YHBrI (P63mc) | rVV10 | calculated lowest direct bandgap 3.203 eV
cubic Zr2C (Fd-3m), (001) surface, 4.7 Å film | HSE06 (remark: doubtful: the gap is so narrow that the bands may be crossed or inverted) | calculated lowest direct bandgap 0.208 eV
KLi2As (Pmmn), (100) surface, 8.9 Å film | MS2 | calculated lowest direct bandgap 1.543 eV
NaCdAs (Pnma) | HSE06 | calculated lowest direct bandgap 0.252 eV
KVCl6 (F-43m), (110) surface, 10.2 Å film | HISS | calculated lowest direct bandgap 2.511 eV
Mg2Zn3Se4Te (R3m), (11-20) surface, 4.1 Å film | HSEsol+SOC | calculated lowest direct bandgap 3.353 eV
PbSnO3 (R-3), (11-20) surface, 5.5 Å film | HSE12s+SOC | calculated lowest direct bandgap 3.958 eV [experiment: bulk PbSnO3 (Fd-3m): band gap 2.8 eV (powder, UV-vis diffuse reflectance)]
orthorhombic AgGaS2 | HISS | calculated lowest direct bandgap 2.913 eV [experiment: AgGaS2 (Pna21): band gap 2.7 eV (nanostructure, 295 K, optical absorption)]
Sc2Zn2O5 (P-3m1), (10-10) surface, 11.0 Å film | HISS | calculated lowest direct bandgap 4.551 eV
LiGaSi (F-43m) | HISS | calculated lowest direct bandgap 2.446 eV
BeZnTe2 (Pmc2_1) | WC | calculated lowest direct bandgap 1.778 eV
Cu2SiSSe2 (Cmc21), (100) surface, 5.7 Å film | HSE06 | calculated lowest direct bandgap 2.757 eV
Al2Te3 (Cc), (010) surface, 6.3 Å film | r2SCAN | calculated lowest direct bandgap 1.468 eV [experiment: bulk Al2Te3 (wurtzite, P63mc): optical gap 2.2 eV (300 K)]
SnSiGe2 (Imm2), (110) surface, 11.8 Å film, hydrogen-capped | HSE06 | calculated lowest direct bandgap 1.775 eV
CsCN4O2 (P-1) | PBEsol+D3(BJ) | calculated lowest direct bandgap 1.317 eV
TlHgCl3 (Pnma), (010) surface, 4.3 Å film | r2SCAN | calculated lowest direct bandgap 3.525 eV [experiment: bulk TlHgCl3 (Pnma): band gap 2.74 eV (single crystal, 292 K, optical absorption edge)]
ZrGeSeTe3 (Cmc2_1), atomically thin sheet, 1 layer | HISS+SOC | calculated lowest direct bandgap 1.669 eV
InAl4N5 (I-4), (100) surface, 7.1 Å film | HSE06 | calculated lowest direct bandgap 1.823 eV [experiment: Al0.8In0.2N (alloy, P63mc): band gap 4.44 eV (film, in the basal plane, 300 K, spectroscopic ellipsometry)]
C3N2H4I (C2/m), sheet, 2 layers | rVV10 | calculated lowest direct bandgap 2.396 eV
H4Al2Si2O9 (P1) | HSEsol | calculated lowest direct bandgap 7.024 eV
Rb5Cl4I (C2/m), (100) surface, 20.5 Å film | HSE06 | calculated lowest direct bandgap 4.008 eV
K2HgGeSe4 (I-42m), (100) surface, 4.0 Å film | HSE06 | calculated lowest direct bandgap 3.028 eV
IrSb2 (P2_1/c), (010) surface, 6.6 Å film | PBEsol (remark: doubtful: the gap is so narrow that the bands may be crossed or inverted) | calculated lowest direct bandgap 0.355 eV
LiNbO2 (R3m), (11-20) surface, 8.7 Å film | HISS+SOC | calculated lowest direct bandgap 1.214 eV